First-principles data

Compound	Symmetry	Case	Functional	Remark	Result	expt.
KCs₃Br₄	Im-3m	-	SevenNet-l3i5 (machine-learned potential)	-	G_Hill 6.33 GPa; VRH-averaged elastic modulus E 16.51 GPa; largest normal-mode wavenumber at the simulation cell's Brillouin-zone center 77.27 cm⁻¹; Hill-averaged Poisson ratio 0.305; isotropic aggregate VP 2.412 km s⁻¹; polycrystalline shear wave velocity 1.277 km s⁻¹	-
Zr₄O₄TeS₃	R3	-	DFT-PBE	-	crystal density 5.454 g cm⁻³; average distance from each atom to its closest neighbor 2.283 Å; a-axis lattice constant 8.327 Å; lattice constant c 9.927 Å; average distance from S to its 11 nearest neighbors 2.978 Å; average distance from Te to its 11 nearest neighbors 3.074 Å	-
ZnSiN₂ (zinc silicon nitride)	R-3m	(11-20) surface, 8.5-Å-thick slab	HSE06@PBE	-	calculated band gap Eg 2.5 eV	-
TaNb₂TiC₄	P2/m	-	DFT-r2SCAN	-	density of states N(E) averaged over approximately EF ± 0.4 eV 0.321 states/eV per atom	-
famatinite Cu₃SbS₄	-	Sn atom occupying a Sb lattice site, 1-in-4 replacement	DFT-PBEsol	-	density of states N(E) averaged over approximately EF ± 0.4 eV 0.339 states/eV per atom	-
monoclinic lanthanum tantalate	-	-	DFT-r2SCAN	-	a-axis lattice constant 7.677 Å; cell length b 5.576 Å; lattice constant c 7.818 Å	a = 7.63, b = 5.579, c = 7.822 Å (monoclinic P21/c, ceramic, 303 K, powder diffraction, on the paper's own axes)
CuScS₂	P3m1	neutral Sc vacancy defect, 36-atom simulation cell	DFT-PBE	-	average outward relaxation of the first-neighbor shell around the defect 0.040 Å; largest host-atom relaxation distance 0.089 Å	-
TiZrSrBaO₆	F-43m	-	DFT-HSE06	doubtful: it includes the strain energy of another functional's geometry	formation energy referenced to the I4mm phases of BaSrTi₂O₆ and BaSrZr₂O₆ -0.360 meV per atom	-
stishovite (silicon dioxide)	P4₂/mnm	neutral O interstitial, 24-atom simulation cell	HSE03	-	calculated width of the largest electronic gap close to EF 7.197 eV; calculated E_gap (HOMO-LUMO) 7.197 eV	undoped SiO2 (P42/mnm): optical gap = 8.75 eV (single crystal, 290 K, optical absorption threshold)
(010)-oriented CdNaSb surface	Pnma	9.4-Å-thick slab	DFT (LDA)	-	calculated band gap Eg 0.2 eV	-
NbS (niobium monosulfide)	P-6m2	Ta atom occupying a Nb lattice site, 25% Ta doping	GFN1-xTB (tight binding)	doubtful: it relaxed to a cell whose proportions differ from the given one's by over 8%	density of states N(E) averaged over approximately EF ± 0.4 eV 1.310 states/eV per atom	-
(100)-oriented Ni₂SrGe₂ surface	I4/mmm	4.2-Å-thick slab	DFT-PBE	-	surface formation energy 0.9 J/m²	-
NbTaLi₂O₆	R3	-	DFT-PBEsol	doubtful: it includes the strain energy of another functional's geometry	formation energy referenced to the R-3 phases of LiNbO₃ and LiTaO₃ 1.366 meV per atom	-
Bi4AsTe4I	C2/m	(010) surface, 6.5 Å film	DFT (LDA)	doubtful: it includes the strain energy of another functional's geometry	surface formation energy 0.4 J/m²	-
(001)-oriented rock-salt zirconium mononitride surface	Fm-3m	4.6-Å-thick slab	DFT-r2SCAN	-	calculated band gap Eg 0.0 eV	bulk ZrN (NaCl type, Fm-3m): band gap = 0 eV (a metal, no gap)
(010)-oriented VSrN₂ surface	P2₁/c	3.7-Å-thick slab	DFT-PBEsol	-	E_vac − EF 1.7 eV	-
WSiC₂	P3m1	-	LAK	-	density of states N(E) averaged over approximately EF ± 0.4 eV 0.323 states/eV per atom	-
Ti₃ZrN₄	C2/m	-	optB88-vdW	-	cell volume per atom 10 Å^3/atom	-
(11-20)-oriented PbAl₂CaSi surface	P3m1	8.7-Å-thick slab	revPBE	doubtful: it includes the strain energy of another functional's geometry	surface formation energy 0.5 J/m²	-
Ru₂Si	Pnma	neutral Ru vacancy defect (site 2 of 2), 24-atom host supercell, Ru-rich regime	DFT-PBEsol	-	formation enthalpy 1.9 eV	-
CoFeSi₂	P2₁	-	DFT-r2SCAN	-	max. atomic spin moment ms 0.789 μ_B	-
BiNa₃O₄	P2/c	Hg atom occupying a Na lattice site (site 3 of 3), 1-in-12 replacement	PET-OMat-S (machine-learned potential)	-	substitutional energy 2.7 eV	-
NiFe₃B₂	Fmm2	-	PET-OMat-S (machine-learned potential)	-	cell volume per atom 9 Å^3/atom	-
(010)-oriented double perovskite strontium zinc tungstate surface	P2₁/c	8.4-Å-thick slab	DFT-r2SCAN	-	electron affinity 3.5 eV	-